compound  space group  system  experimental value  method  remark  result
delta-WN  P-6m2  +2% biaxial strain in the (0001) plane  -  PBE  -  DOS near E$_F$ (about ±0.2 eV) 0.530 states/eV per atom; mean Fermi speed 6.755 10⁵ m/s; mean in-plane stress (negative in compression) 11.33 GPa
tetragonal KInF$_4$  I4/mcm  -  -  PBE  -  CBM effective mass 0.59 m_0
tetragonal V$_2$AsPO$_8$  I-4  -  -  LDA+U  doubtful  CBM effective mass 3.22 m_0
hexagonal AlB$_2$  P6/mmm  -  formation enthalpy = -0.2313 eV/atom (298 K)  MACE-MPA-0 (machine-learned potential)  -  heat of formation -0.07 eV per atom
hexagonal CrNb$_3$C$_2$N$_2$  P-6m2  -  -  LDA  not the ground state  DOS near E$_F$ (about ±0.2 eV) 0.600 states/eV per atom; near-E$_F$ spin polarization 12.53 %; largest atomic spin magnetic moment 1.449 μ_B
orthorhombic LiGeNbO$_5$  Pnma  -1.5% [100] uniaxial strain  unstrained LiGeNbO5 (Pnma): volume = 12.18 Å³/atom (diffraction)  PBE  -  V/N 12.6 Å^3/atom
HfSnTiN3  P3m1  -  -  r²SCAN  -  DOS near E$_F$ (about ±0.2 eV) 0.084 states/eV per atom
tetragonal BiSe$_3$  P4/mmm  -  -  PBE  doubtful  DOS near E$_F$ (about ±0.2 eV) 0.632 states/eV per atom; mean Fermi speed 8.975 10⁵ m/s
monoclinic ReCoGe$_2$  P2$_1$  lattice fixed to that of ReCoSi$_2$  -  PBE  -  DOS near E$_F$ (about ±0.2 eV) 0.419 states/eV per atom
trigonal Y$_2$Ge$_2$Te$_5$  P-3m1  -  -  rev-vdW-DF2  -  computed direct band gap 0.925 eV
HgZnGaSb2  P2/m  -  -  PBE  -  DOS near E$_F$ (about ±0.2 eV) 0.422 states/eV per atom
tetragonal Mn$_4$AuZn$_3$  P4/mmm  +1% [100] uniaxial strain  -  PBEsol  -  DOS near E$_F$ (about ±0.2 eV) 0.641 states/eV per atom; near-E$_F$ spin polarization -34.41 %; largest atomic spin magnetic moment 3.612 μ_B
rhombohedral VMn$_3$Al$_2$  R-3c  -  -  PBE  -  largest atomic spin magnetic moment 1.670 μ_B
TiRuO4  P-421m  +0.5% uniaxial strain along [001]  -  SevenNet-0 (machine-learned potential)  without LO-TO splitting  maximum zone-center phonon frequency (no LO-TO splitting) 705 cm^-1
trigonal TiO$_2$  P3$_2$21  -  TiO2 (anatase, I41/amd): smallest direct gap = 3.5 eV  r²SCAN  -  computed direct band gap 4.009 eV
CsI  Fm-3m  +3% biaxial strain in the (001) plane  unstrained CsI (Pm-3m): band gap = 6.2 eV  HSE06  -  computed E$_g$ 4.86 eV
tetragonal SiS$_2$  I-42d  -  -  GW (G0W0@PBE)  -  computed E$_g$ 4.14 eV
monoclinic AlGa$_2$N$_3$  Cc  -0.5% [100] uniaxial strain  -  PBEsol  -  longest Ga bond length in the first coordination shell 1.954 Å; average Poisson strain 0.125 %
HgCdS2  P3m1  -  -  Stillinger-Weber (force field)  -  VRH shear modulus G 32.37 GPa; Young's modulus (Voigt–Reuss–Hill average) 83.23 GPa; elastic stiffness c11 110.1 GPa; elastic stiffness c12 43.64 GPa; elastic stiffness c13 39.90 GPa; elastic stiffness c33 115.4 GPa
rhombohedral LaY$_4$N$_5$  R-3m  under biaxial strain of +1% in the (0001) plane  -  PBE  -  lattice parameter a 3.555 Å; cell length c 43.11 Å; ρ 5.960 g/cm^3; nearest-neighbor distance averaged over all atoms 2.495 Å; shortest La–X distance (X in the first shell) 2.594 Å; longest La bond length in the first coordination shell 2.594 Å
alpha-quartz SiO$_2$  -  under biaxial strain of +0.5% in the (0001) plane  -  PBE  doubtful: the differences between the cells may be largely numerical noise or rounding  direction-averaged hole mass m$_h$ (harmonic mean) 3.284 m_0
hexagonal WMoS$_4$  P-6m2  -  -  r2SCAN+D3(BJ)  -  heat of formation -1.03 eV per atom
tetragonal GeSc$_2$Te$_4$  I-4m2  -  -  LDA  -  heat of formation -0.85 eV per atom
monoclinic GeSi$_3$O$_8$  C2/m  under biaxial strain of +1% in the (001) plane  -  PBE0  -  computed E$_g$ 6.53 eV